Formula & Space group & System & Method & Remark & Result & measured \\
\hline
trigonal Cd₄HgZnTe₆ & P3m1, trigonal & - & Stillinger-Weber (force field) & - & elastic modulus C44 16.40 GPa; Poisson's ratio ν_H in the Hill approximation 0.314; longitudinal sound speed in the polycrystalline material 3.351 km s⁻¹; transverse sound velocity v_t of the polycrystalline aggregate 1.746 km s⁻¹; Debye temperature from elastic constants 181.5 K & - \\
tetragonal Li₂RaGeSe₄ & I4̄2m, tetragonal & (001) in-plane biaxial strain of +0.8% & DFT (r2SCAN) & - & lowest optical-branch frequency at the BZ center (negative for an imaginary mode) 56.18 cm-1 & - \\
orthorhombic Cu₂SnTe₃ & Imm2, orthorhombic & at a pressure of 6 GPa & hybrid DFT (HSE06) & doubtful & calculated smallest valence-to-conduction band gap at the same k-point 0.514 eV & - \\
hexagonal W & P6/mmm, hexagonal & - & DFT (r2SCAN) & - & volume 16.3 A^3/atom & W (Im-3m): volume = 15.85 Å³/atom (298 K, diffraction) \\
trigonal RaGaO₆I & P312, trigonal & - & DFT-PBEsol & - & hole effective mass m_h* harmonically averaged over directions 2.013 m_0; arithmetic mean of the Voigt and Reuss shear moduli 40.26 GPa; Young's modulus (Voigt–Reuss–Hill average) 105.4 GPa; elastic modulus C11 182.2 GPa; elastic modulus C12 84.79 GPa & - \\
hexagonal Ta₆CN₅ & P6̄m2, hexagonal & - & DFT (r2SCAN) & - & phonon-induced electrical resistivity parallel to the basal plane at 300 K 16.94 uOhm cm; phonon-limited resistivity along the c axis at 300 K 207.1 uOhm cm; electron-phonon coupling strength λ 0.254; mean free path l_e of conduction electrons at 300 K 13.08 nm & - \\
trigonal WVSe₂Te₂ & P3m1, trigonal & - & DFT-PBEsol & - & total magnetic moment per atom 0.14 μ_B/atom & - \\
Mn2As & P4/nmm & +1% uniaxial strain along [100] & DFT-PBEsol & - & density of electronic states g(E) within roughly 0.2 eV on either side of the Fermi level 0.608 states/eV per atom; spin polarization near the Fermi level -28.07 %; largest local magnetic moment (spin contribution) 2.885 μ_B; E_strained − E_unstrained 0.208 meV atom⁻¹; σ (uniaxial, tension positive) 0.562 GPa & unstrained Mn2As (P4/nmm): ordered moment = 3.5 μB (for Mn, neutron powder diffraction) \\
CrNi2Ag & P4/mmm & - & DFT (r2SCAN) & - & volumetric mass density 9.373 g/cc; average nearest-neighbor distance 2.483 angstrom; lattice parameter a 2.589 angstrom; c 7.326 angstrom; mean Cr-site bond distance (CN = 12) 2.495 angstrom & - \\
trigonal SnPAsO₆ & P312, trigonal & - & DFT-PBEsol & - & ΔH_f -1.58 eV atom⁻¹ & - \\
PbSe & P63/mmc & - & vdW-DF3-opt2 & - & volume 29.2 A^3/atom & PbSe (Fm-3m): volume = 28.45 Å³/atom (120 K, diffraction) \\
orthorhombic Hg₃S₂Se & Cmc2₁, orthorhombic & - & DFT (r2SCAN) & - & volume 27.2 A^3/atom & - \\